First-principles data

Mg3MnO4 (space group Pm-3m) was studied in r²SCAN+U, where its volume equals 9.8 Å³ per atom.
Within r²SCAN+U, Mn3Fe3Sc4Ga2O18 (space group Cm) is found to have a volume of 10.9 Å³ per atom.
LaGa2P3 (space group Pmm2) (no spin) was studied in r²SCAN+rVV10, where its volume equals 22.4 Å³ per atom.
MgCoO2 (space group P3m1) was studied in r²SCAN+U, where its volume equals 11.9 Å³ per atom.
Within r2SCAN, SrRu2O4 (space group P-1) is found to have a volume of 13.0 Å³ per atom.
potassium cyanide (space group P1) was studied in r2SCAN, where its volume equals 22.1 Å³ per atom.
Rb3CaY3Te7 (space group R3m) was studied in r²SCAN+rVV10, where its volume equals 36.4 Å³ per atom.
cubic antiperovskite Ba3SnO was studied in r²SCAN+rVV10, where its volume equals 32.1 Å³ per atom. In experiments on it, the volume is 32.34 Å³/atom (diffraction).